[r²SCAN] Ba3Ge2S2 in P2/c, No. 13: bulk modulus = 32 GPa
[r²SCAN] Dy2Ir3Ga9 in Cmcm, No. 63: bulk modulus = 143 GPa
[r²SCAN] Fe2Cu2Si in Cmcm: bulk modulus = 177 GPa
[r²SCAN] Pt8AlSnGe6 in Pm, No. 6: bulk modulus = 156 GPa
[r²SCAN] CoNi2Si6 in P-3m1, No. 164: bulk modulus = 183 GPa
[r²SCAN] FePd in C2/m, No. 12: bulk modulus = 173 GPa
[r²SCAN] Ca11Al14O32 in C2, No. 5: bulk modulus = 98 GPa
[r2SCAN+U] Ni5OF8 in P-1, No. 2: bulk modulus = 102 GPa
[r²SCAN] Gd2GaHf3N3 in Cmcm, No. 63: bulk modulus = 159 GPa
[r²SCAN] AlAsO4 in I4_1md, No. 109: bulk modulus = 233 GPa; vs experiment: AlAsO4 (low-quartz type, P3121): bulk modulus 36 GPa (single crystal, single-crystal X-ray diffraction in diamond-anvil cell)
[r²SCAN] RbNaAl2Si2 in Pmma, No. 51: bulk modulus = 22 GPa
[r²SCAN] Sc2N in R-3m, No. 166: bulk modulus = 106 GPa
[r²SCAN] Au4Cd2In in I4/mmm: bulk modulus = 99 GPa
[r²SCAN] MgZnS2 in I-42d, No. 122: bulk modulus = 68 GPa
[r²SCAN] Ag2AlBO4 in I-4: bulk modulus = 159 GPa
[r²SCAN] Li2CuAsS4 in I-4: bulk modulus = 45 GPa
[r²SCAN] Na2V2As2O in I4/mmm, No. 139: bulk modulus = 66 GPa
[r²SCAN] Hf7TeO16 in C2, No. 5: bulk modulus = 94 GPa
[r2SCAN+rVV10] Tl7MoP8O16F16 in C2/m, No. 12: bulk modulus = 22 GPa
[r²SCAN] Tl4CdO3 in R-3m, No. 166: bulk modulus = 28 GPa
[r²SCAN] MgMo3B8 in Fmmm: bulk modulus = 279 GPa
[PBEsol] Pd4Al3Sn in P2_1, No. 4: bulk modulus = 154 GPa
[r²SCAN] Ti3Si in Pm-3m, No. 221: bulk modulus = 137 GPa
[r²SCAN] Co12Ir23Zn13 in P3m1, No. 156: bulk modulus = 250 GPa